At the PBEsol level, indium aluminum phosphide (InAlP$_{2}$) in P3m1 (remark: without LO-TO splitting) shows a highest Γ-point phonon frequency of 410 cm^-1.

According to PBEsol, C$_{2}$HfSi in R3m (-1.2% biaxial strain in the (0001) plane) (remark: without LO-TO splitting) has a highest Γ-point phonon frequency of 789 cm^-1.

At the PBEsol level, zinc-blende SZn in F$\bar{4}$3m (+2.4% biaxial strain in the (001) plane, other dimensions held) (remark: without LO-TO splitting) shows a highest Γ-point phonon frequency of 258 cm^-1. As measured, unstrained SZn (F-43m) has a highest zone-centre phonon of 278 cm⁻¹ (at 16 K, by Raman scattering).

At the r2SCAN level, rock-salt CaS in Fm$\bar{3}$m (remark: without LO-TO splitting) shows a highest Γ-point phonon frequency of 226 cm^-1. In the lab, CaS (Fm-3m) shows a highest zone-centre phonon of 229 cm⁻¹ (single crystal, infrared reflection).

According to PBEsol, cobalt phosphide (Co$_{2}$P) in Fm$\bar{3}$m (remark: without LO-TO splitting) has a highest Γ-point phonon frequency of 421 cm^-1.

At the PET-OMAD-S (machine-learned potential) level, zinc-blende CdSe in F$\bar{4}$3m (remark: without LO-TO splitting) shows a highest Γ-point phonon frequency of 167 cm^-1. Experiment gives it a zone-centre TO phonon of 169 cm⁻¹ (zincblende, 300 K).

According to PET-OMAD-S (machine-learned potential), indium sulfide (In$_{2}$S$_{3}$) in Cc (remark: without LO-TO splitting) has a highest Γ-point phonon frequency of 334 cm^-1. In the lab, In2S3 (beta, I41/amd) shows a highest zone-centre phonon of 368 cm⁻¹ (300 K, Raman).

According to PBEsol, tantalum niobium nitride (Ta$_{2}$NbN$_{3}$) in P$\bar{6}$ (remark: without LO-TO splitting) has a highest Γ-point phonon frequency of 689 cm^-1.

At the PBEsol level, intermetallic NiPtAl in I4mm (remark: without LO-TO splitting) shows a highest Γ-point phonon frequency of 335 cm^-1.

At the PBE+D3 level, Be in P6$_{3}$/mmc (at 10 GPa) (remark: without LO-TO splitting) shows a highest Γ-point phonon frequency of 795 cm^-1.

According to PBEsol, Ta2TiC3 in Immm (remark: without LO-TO splitting) has a highest Γ-point phonon frequency of 682 cm^-1.

According to LDA, sodium oxide (Na$_{2}$O) in Fm$\bar{3}$m (remark: without LO-TO splitting) has a highest Γ-point phonon frequency of 310 cm^-1.

According to PBEsol, C in Fd$\bar{3}$m (remark: without LO-TO splitting) has a highest Γ-point phonon frequency of 1306 cm^-1. When it is measured, the highest zone-centre phonon is 1332 cm⁻¹ (diamond, single crystal, T2g, Raman).

According to PBEsol, D022 Al$_{3}$Ti (at 3 GPa) (remark: without LO-TO splitting) has a highest Γ-point phonon frequency of 363 cm^-1.

At the PBEsol level, Ga$_{3}$P$_{2}$Sb in P3m1 (remark: without LO-TO splitting) shows a highest Γ-point phonon frequency of 356 cm^-1. Measurements on Ga3P2Sb (alloy, F-43m) find a highest zone-centre phonon of 335 cm⁻¹ (film, Raman scattering).

At the PBEsol level, mercury fluoride (HgF$_{2}$) in Fm$\bar{3}$m (-2.4% uniaxial strain along [111]) (remark: without LO-TO splitting) shows a highest Γ-point phonon frequency of 243 cm^-1.